Crystal; Symmetry; experimental value; Method; Heat of formation [eV/atom]
ReNi; P4/mmm; -; r2SCAN; 0.10
Cu2SnSeS2; Cmc21; -; HSE06; -0.42
In3Te4; R-3m; -; optB86b-vdW; -0.28
bismuth triselenide (Bi2Se3); C2/m; Bi2Se3 (R-3m): formation enthalpy -33.45 kcal/mol, or -0.2901 eV/atom (298 K, thermochemical measurement); r²SCAN+rVV10; -0.37
LaPtSn; P-62m; -; r²SCAN+rVV10; -1.17
TlVS2; Amm2; -; r2SCAN; -0.87
FeVMoO7; P-1; -; r²SCANh; -2.15
zincblende magnesium telluride; -; MgTe (P63mc): formation enthalpy -208 kJ/mol (powder, tabulated experimental enthalpy); r²SCAN+rVV10; -1.03
Li5CuAl2; Pbam; -; r2SCAN; -0.11
NaBiPd2F8; I422; -; optB86b-vdW; -1.95
Mn7InN2; P4/mmm; -; r2SCAN; -0.32
Ba2Cu2ZrS5; C2/m; -; HSE06; -1.63
Ca4ZnO5; C2/m; -; HSE06; -2.64
Mg4Hg3Ga; P4/mmm; -; r²SCAN+rVV10; -0.20
Y2BeO4; Pnma; -; r2SCAN; -3.59
chalcopyrite lithium gallium telluride; -; -; r²SCAN+rVV10; -0.72
Ca3GaAs3; Pnma; -; r2SCAN; -1.20
RbMn6O12; P-1; -; r2SCAN; -2.08
SrAg2SnS4; I222; -; r²SCAN+rVV10; -0.88
GeSiSe3; P21/c; -; r²SCAN+D4; -0.28
HfCu; P4/nmm; -; rev-vdW-DF2; -0.17
GeTe2; P21/c; -; rev-vdW-DF2; 0.02
GaAl3O6; P-1; -; r²SCAN+rVV10; -3.04
Er2Si2O7; C2/m; -; HSE06; -3.40
Ti3NbC4; Cmmm; -; r2SCAN; -0.92
CsGaS2-mC16; C2/c; -; r²SCAN+rVV10; -1.26
Hf4NiBi2; I4/mcm; -; r2SCAN; -0.31
HoMgIn; P-62m; -; r2SCAN; -0.50
Fe2SiO4; Pnma; formation enthalpy -343.7 kcal/mol (298 K); r²SCAN+U; -2.20
K3NdSb2O6; P-3m1; -; r2SCAN; -2.13
SrCa2UN4; Fmm2; -; r2SCAN; -1.40
gallium vanadate (GaVO4); I-4; -; HSE06; -2.23